Simulation summary

PET-OMAD-S (machine-learned potential) predicts that TiNb4AlC2 [P-6m2] (remark: without LO-TO splitting) has a maximum zone-center phonon frequency (no LO-TO splitting) of 635 cm^-1.
DFT (PBE) predicts that Al6P2As3Sb [Cm] (remark: without LO-TO splitting) has a maximum zone-center phonon frequency (no LO-TO splitting) of 397 cm^-1.
DFT (PBEsol) predicts that ZrTiSi2 [P21/m] (remark: without LO-TO splitting) has a maximum zone-center phonon frequency (no LO-TO splitting) of 428 cm^-1.
PET-OMat-S (machine-learned potential) predicts that Ga3In2As4Sb [Cm] (remark: without LO-TO splitting) has a maximum zone-center phonon frequency (no LO-TO splitting) of 238 cm^-1.
MACE-MPA-0 (machine-learned potential) gives VTiO4 [Pc] (remark: without LO-TO splitting) a maximum zone-center phonon frequency (no LO-TO splitting) of 745 cm^-1.
DFT-LDA predicts that SnPtS4 [C2/m] (remark: without LO-TO splitting) has a maximum zone-center phonon frequency (no LO-TO splitting) of 339 cm^-1.
PET-OMat-S (machine-learned potential) gives Al2Ga2PdGe [R3m] (remark: without LO-TO splitting) a maximum zone-center phonon frequency (no LO-TO splitting) of 276 cm^-1.
Experimentally, ZnGeN2 (Pna21) has a highest zone-centre phonon of 785.9 cm⁻¹ (single crystal, polarized micro-Raman). SevenNet-l3i5+D3(BJ) (machine-learned potential) predicts that ZnGeN2 [R3m] (remark: without LO-TO splitting) has a maximum zone-center phonon frequency (no LO-TO splitting) of 770 cm^-1.
MACE-MPA-0 (machine-learned potential) predicts that Mg4CdS5 [R3m] (remark: without LO-TO splitting) has a maximum zone-center phonon frequency (no LO-TO splitting) of 395 cm^-1.
DFT (PBEsol) predicts that AlIn2Sc2N5 [C2/m] (remark: without LO-TO splitting) has a maximum zone-center phonon frequency (no LO-TO splitting) of 626 cm^-1.
DFT (PBEsol) gives Si3Ge2Sn [P3m1] (remark: without LO-TO splitting) a maximum zone-center phonon frequency (no LO-TO splitting) of 463 cm^-1.
DFT (PBEsol) predicts that InScN2 [C2/m] (remark: without LO-TO splitting) has a maximum zone-center phonon frequency (no LO-TO splitting) of 583 cm^-1.